Calculated properties

crystal  space group  functional  ΔHf [eV per atom]  experimental value
Cr3Ir  Pm-3n  r²SCAN  0.0  -
SnHfY  I4/mmm  GGA-PBEsol  -0.6  -
MoTa2N2  P4/nmm  r²SCAN  -1.0  -
NiSbO4  I41md  r²SCAN  -1.3  -
TbSrF5  C2/c  r²SCAN  -4.4  -
CuCaBa  Cmcm  r2SCAN+rVV10  0.0  -
Pd3NbTa2  Pmma  r²SCAN  -0.3  -
Ca2As  R-3m  optB86b-vdW  -0.9  -
Hf2Ni3Al5  Cmc21  r²SCAN  -0.6  -
ZnSr2AsN  P4/mmm  r2SCAN+rVV10  -0.9  -
ScLi3O3  R-3  r²SCAN  -2.7  -
Sr7Cu16MnO24  C2  r2SCAN+U  -1.5  -
GaGeSe  R-3m  HSEsol  -0.4  -
CrSbSe4  C2/m  r2SCAN+rVV10  -0.5  -
AgFe64Si63  Pm-3m  GGA-PBEsol  -0.6  -
Ga2Sr3O6  P21/c  HSE  -2.5  -
Sn7Be8HfAs16  I-4  r2SCANh  -0.3  -
CaBa2O3  P-3m1  r²SCAN  -2.8  -
TlNd5Se4  I4/m  r2SCAN+rVV10  -1.8  -
LiGe3SbTe5  R3m  r2SCAN+rVV10  -0.2  -
Bi8HgGe7Se20  P3m1  r2SCAN+rVV10  -0.3  -
Ni4NdCaP4  P4/mmm  r²SCAN  -1.0  -
Al3Pt5  Pbam  r²SCAN  -1.0  formation enthalpy = -704 kJ/mol (quoted from the de Boer and Pretorius compilations)
NaYI4  P2/c  r²SCAN  -1.6  -